{"compound": "MgGaAt5", "space_group": "P-1, No. 2", "method": "r2SCAN+rVV10", "volume [Å³/atom]": 40}
{"compound": "AgScO2", "space_group": "R-3m, No. 166", "method": "r²SCAN", "volume [Å³/atom]": 13}
{"compound": "Ge2B2O7", "space_group": "C2/m", "method": "r²SCAN", "volume [Å³/atom]": 8}
{"compound": "BaSn2As2", "space_group": "P63/mmc, No. 194", "method": "r2SCAN+rVV10", "volume [Å³/atom]": 29}
{"compound": "Cr4CH3", "space_group": "R-3m, No. 166", "method": "r²SCAN", "volume [Å³/atom]": 8}
{"compound": "WFeB", "space_group": "Pnma, No. 62", "system": "ISPIN = 1", "method": "r²SCAN", "volume [Å³/atom]": 10}
{"compound": "CuCoAuSe3", "space_group": "P21/c, No. 14", "system": "ISPIN = 1", "method": "r2SCAN+rVV10", "volume [Å³/atom]": 17}
{"compound": "AgHgCl4", "space_group": "P21/c, No. 14", "method": "r2SCAN+rVV10", "volume [Å³/atom]": 25}
{"compound": "beta-RhBi2", "observed": "RhBi2 (P21/c): volume 24.14 Å³/atom (diffraction)", "method": "r2SCAN+rVV10", "volume [Å³/atom]": 25}
{"compound": "InTiIrO5", "space_group": "P-1", "method": "r2SCAN+U", "volume [Å³/atom]": 12}
{"compound": "Tl4O(CO3)", "space_group": "P-1, No. 2", "method": "r²SCAN", "volume [Å³/atom]": 21}
{"compound": "MgFeAg2", "space_group": "Pmma", "method": "r²SCAN", "volume [Å³/atom]": 16}
{"compound": "CaMn3O4", "space_group": "P21212", "method": "r²SCAN", "volume [Å³/atom]": 12}
{"compound": "Re2Si", "space_group": "Pnma", "method": "r²SCAN", "volume [Å³/atom]": 14}
{"compound": "AgGeSiTe4", "space_group": "Pbcm, No. 57", "method": "r2SCAN+rVV10", "volume [Å³/atom]": 32}
{"compound": "Ce2Co3P2N2", "space_group": "I4/mmm", "method": "r2SCAN+rVV10", "volume [Å³/atom]": 14}
{"compound": "NiScO2", "space_group": "C2/m", "method": "r²SCAN", "volume [Å³/atom]": 13}
{"compound": "AgTiO2", "space_group": "Cmc21, No. 36", "method": "r2SCAN+U", "volume [Å³/atom]": 13}
{"compound": "Ru7C", "space_group": "P-6m2, No. 187", "method": "r²SCAN", "volume [Å³/atom]": 13}
{"compound": "LiZn2ScS4", "space_group": "P3m1, No. 156", "method": "r2SCAN+rVV10", "volume [Å³/atom]": 19}
{"compound": "NaAgF4", "space_group": "I4/mcm, No. 140", "observed": "volume 13.50 Å³/atom (diffraction)", "method": "r2SCANh", "volume [Å³/atom]": 13}
{"compound": "GaSnTaO6", "space_group": "P-1, No. 2", "method": "r2SCAN+rVV10", "volume [Å³/atom]": 11}
{"compound": "TiCrB4", "space_group": "Immm", "method": "r²SCAN", "volume [Å³/atom]": 8}
{"compound": "GeSb2O7", "space_group": "C2/c, No. 15", "method": "r2SCAN+rVV10", "volume [Å³/atom]": 11}
{"compound": "Bi4O2(SO4)S3", "space_group": "Cm", "method": "r2SCAN+rVV10", "volume [Å³/atom]": 19}
{"compound": "Fr5BiH2", "space_group": "Cmmm, No. 65", "method": "r2SCAN+rVV10", "volume [Å³/atom]": 44}
{"compound": "RuWO6", "space_group": "P21", "method": "r2SCAN+rVV10", "volume [Å³/atom]": 12}
{"compound": "Cr3O8", "space_group": "P42/mcm", "method": "r2SCAN+U", "volume [Å³/atom]": 21}
{"compound": "Heusler Co2MnSb", "space_group": "Fm-3m, No. 225", "method": "r²SCAN", "volume [Å³/atom]": 13}
{"compound": "AgAl3O5", "space_group": "P-6m2", "method": "r²SCAN", "volume [Å³/atom]": 10}
{"compound": "Y2MgS4", "space_group": "Cmmm, No. 65", "method": "r2SCAN+rVV10", "volume [Å³/atom]": 23}
{"compound": "TiCu3Si3", "space_group": "P6/mmm, No. 191", "method": "r²SCAN", "volume [Å³/atom]": 15}